Simulation summary

At the PBE level, GdYSc2O6 [Pmc21] shows a site magnetic moment (max.) of 6.79 μ_B, a saturation magnetic polarisation Js of 0.00 T and an energy by which FM order is favored over the best competing order of -3 meV per magnetic atom.
According to r²SCAN, LaZnIn [P63/mmc] has a site magnetic moment (max.) of 0.06 μ_B, a saturation magnetic polarisation Js of 0.02 T and a modulus of the electron spin polarization P(EF) of 0.0 %.
According to r2SCAN+rVV10, BiMnSe2Br [C2/m] has a site magnetic moment (max.) of 4.42 μ_B, a saturation magnetic polarisation Js of 0.00 T and an energy by which FM order is favored over the best competing order of -26.5 meV per magnetic atom.
At the r²SCAN level, NbVO4 [P212121] shows a site magnetic moment (max.) of 1.46 μ_B, a saturation magnetic polarisation Js of 0.34 T and an energy by which FM order is favored over the best competing order of 19 meV per magnetic atom.
According to r2SCAN+U, Ba3MnNb2O9 (barium manganese niobate) [P-3m1] has a site magnetic moment (max.) of 4.23 μ_B, a saturation magnetic polarisation Js of 0.00 T and an energy by which FM order is favored over the best competing order of -4.1 meV per magnetic atom. In experiments on Ba3MnNb2O9 (P-3m1), the ordered moment is 4.91 μB (for Mn, 1.5 K, neutron powder diffraction) and the saturation moment per atom is 0.3267 μB (polycrystal, in a saturating field, 1.5 K, dc magnetization up to 35 T).
At the r²SCAN level, Gd2AsF3 [P-3m1] shows a site magnetic moment (max.) of 6.91 μ_B, a saturation magnetic polarisation Js of 0.00 T and an energy by which FM order is favored over the best competing order of -8 meV per magnetic atom.
At the r²SCAN level, CuMnF6 [Imma] shows a site magnetic moment (max.) of 2.44 μ_B, a saturation magnetic polarisation Js of 0.00 T and an energy by which FM order is favored over the best competing order of -15 meV per magnetic atom.
At the r²SCAN level, TlFeO2 [R-3m] shows a site magnetic moment (max.) of 3.87 μ_B, a saturation magnetic polarisation Js of 0.00 T, a modulus of the electron spin polarization P(EF) of 0.0 % and an energy by which FM order is favored over the best competing order of -68.9 meV per magnetic atom.
According to r2SCAN+U, Fe2O3 (ferric oxide) [C2/m] has a site magnetic moment (max.) of 3.96 μ_B. In the lab, Fe2O3 (α, corundum, R-3c) shows an ordered moment of 5 μB (for Fe).
According to r2SCAN+U+rVV10, FeBr3 (iron(III) bromide) [R-3] has a site magnetic moment (max.) of 4.00 μ_B, a saturation magnetic polarisation Js of 0.00 T and an energy by which FM order is favored over the best competing order of -7 meV per magnetic atom. In experiments on FeBr3 (R-3), the ordered moment is 4.9 μB (single crystal, for Fe, 4.8 K, single-crystal neutron diffraction).
At the r2SCAN+U level, Cs2FeF4 [I4/mmm] shows a site magnetic moment (max.) of 3.43 μ_B, a saturation magnetic polarisation Js of 0.00 T and an energy by which FM order is favored over the best competing order of -22 meV per magnetic atom.
According to r²SCAN, Co9Ga8Ge2 [R-3m] has a site magnetic moment (max.) of 0.89 μ_B, a saturation magnetic polarisation Js of 0.11 T, a modulus of the electron spin polarization P(EF) of 24 % and an energy by which FM order is favored over the best competing order of 0.0 meV per magnetic atom.
According to r²SCAN, CsTcO(OH)F2 [P21/m] has a site magnetic moment (max.) of 1.23 μ_B and a saturation magnetic polarisation Js of 0.00 T.
According to r²SCAN, YU2S2 [R-3m] (remark: the magnetic order is undecided) has a site magnetic moment (max.) of 0.17 μ_B, a saturation magnetic polarisation Js of 0.00 T, a modulus of the electron spin polarization P(EF) of 0.0 % and an energy by which FM order is favored over the best competing order of -3.5 meV per magnetic atom.
According to r2SCAN+rVV10, Cs2Ag2MnTe4 [I-4m2] has a site magnetic moment (max.) of 4.34 μ_B, a saturation magnetic polarisation Js of 0.00 T, a modulus of the electron spin polarization P(EF) of 0.0 % and an energy by which FM order is favored over the best competing order of -81 meV per magnetic atom.
According to r²SCAN, KAgF3 (potassium trifluoroargentate(II)) [P21/c] (remark: the magnetic order is undecided) has a site magnetic moment (max.) of 0.40 μ_B, a saturation magnetic polarisation Js of 0.00 T, a modulus of the electron spin polarization P(EF) of 0.0 % and an energy by which FM order is favored over the best competing order of -3 meV per magnetic atom. Experiment gives KAgF3 (orthorhombic distorted perovskite, Pnma) an ordered moment of 0.47 μB (for Ag, 2 K, powder neutron diffraction).
According to r²SCAN, FeCoIr2 [P4mm] (remark: the magnetic order is undecided) has a site magnetic moment (max.) of 3.08 μ_B, a saturation magnetic polarisation Js of 1.19 T, a modulus of the electron spin polarization P(EF) of 18 % and an energy by which FM order is favored over the best competing order of 3 meV per magnetic atom.
At the r2SCAN+U level, Na5Ni2F12 [C2] (remark: the magnetic order is undecided) shows a site magnetic moment (max.) of 0.89 μ_B, a saturation magnetic polarisation Js of 0.05 T and an energy by which FM order is favored over the best competing order of 0.0 meV per magnetic atom.
According to r²SCAN, NaMnF4 [I41md] has a site magnetic moment (max.) of 3.22 μ_B, a saturation magnetic polarisation Js of 0.60 T and an energy by which FM order is favored over the best competing order of 3 meV per magnetic atom. As measured, NaMnF4 (P21/c) has an ordered moment of 3.52 μB (for Mn, neutron diffraction).
At the r²SCAN level, ReMn3B4 [Pm] shows a site magnetic moment (max.) of 2.61 μ_B, a saturation magnetic polarisation Js of 1.26 T, a modulus of the electron spin polarization P(EF) of 10 % and an energy by which FM order is favored over the best competing order of 74 meV per magnetic atom.
At the PBE level, MnUO4 (manganese uranate) [Imma] shows a site magnetic moment (max.) of 3.77 μ_B, a saturation magnetic polarisation Js of 0.75 T, a modulus of the electron spin polarization P(EF) of 100 % and an energy by which FM order is favored over the best competing order of 10 meV per magnetic atom.
According to PBE, Mn3N2 (manganese(II) nitride) [P63/mmc] has a site magnetic moment (max.) of 2.50 μ_B, a saturation magnetic polarisation Js of 0.00 T, a modulus of the electron spin polarization P(EF) of 0.0 % and an energy by which FM order is favored over the best competing order of -146 meV per magnetic atom. In the lab, Mn3N2 (I4/mmm) shows an ordered moment of 3.4 μB (for Mn, 11 K, neutron powder diffraction).
At the r²SCAN level, Mn2CrTiS6 [C2] shows a site magnetic moment (max.) of 4.10 μ_B, a saturation magnetic polarisation Js of 0.00 T and an energy by which FM order is favored over the best competing order of -64 meV per magnetic atom.
According to r2SCAN+U, zircon-type neodymium chromate(V) (remark: 4f moments left out) has a site magnetic moment (max.) of 0.75 μ_B, a saturation magnetic polarisation Js of 0.00 T and an energy by which FM order is favored over the best competing order of -10 meV per magnetic atom. When it is measured, the ordered moment is 0.66 μB (for Cr, 2 K, powder neutron diffraction).